{"compound": "Al1 Ba1 Ge1 H1", "space_group": "P3m1, no. 156", "method": "DFT (PBEsol)", "remark": "without LO-TO splitting", "maximum zone-center phonon frequency (no LO-TO splitting) [1/cm]": 1244, "experiment": "highest zone-centre phonon = 1250 cm⁻¹ (powder, infrared and inelastic neutron scattering)"}